{"formula": "Cs2W3O9(TeO3)", "sg": "P63", "xc": "rev-vdW-DF2", "lattice parameter a [Å]": 7.372, "cell length c [Å]": 12.366, "lab value": "a = 7.328, c = 12.408 Å (296 K, diffraction)"}
{"formula": "Nb2C (diniobium carbide)", "sg": "Pnma", "xc": "DFT (PBE)", "lattice parameter a [Å]": 10.966, "b [Å]": 3.100, "cell length c [Å]": 4.989}
{"formula": "Tl3AsSe3 (thallium arsenic selenide)", "sg": "R3m", "xc": "LAK", "lattice parameter a [Å]": 10.460, "cell length c [Å]": 7.371, "lab value": "a = 9.8, c = 7.08 Å"}
{"formula": "InSb2S4Cl", "sg": "C2/m", "xc": "DFT-LDA", "lattice parameter a [Å]": 19.499, "b [Å]": 3.816, "cell length c [Å]": 11.172, "β [degrees]": 118.49, "lab value": "a = 19.877, b = 3.852, c = 11.484 Å (293 K, X-ray diffraction, on the paper's own axes)"}
{"formula": "Ca2CuO3 (dicalcium cuprate)", "sg": "Immm", "xc": "DFT (PBEsol)", "lattice parameter a [Å]": 3.233, "b [Å]": 3.776, "cell length c [Å]": 12.005, "lab value": "a = 3.259, b = 3.779, c = 12.239 Å (diffraction, on the paper's own axes)"}
{"formula": "ScNi", "sg": "Pm-3m", "xc": "optB86b-vdW", "lattice parameter a [Å]": 3.138, "lab value": "a = 3.171 Å (polycrystal, X-ray diffraction)"}
{"formula": "LaV2Al20", "sg": "Fd-3m", "xc": "r2SCAN0", "lattice parameter a [Å]": 14.440, "lab value": "a = 14.622 Å (diffraction)"}
{"formula": "MgO (magnesium oxide)", "xc": "DFT (r2SCAN)", "lattice parameter a [Å]": 4.204, "lab value": "a = 4.2 Å (rock salt, powder XRD)"}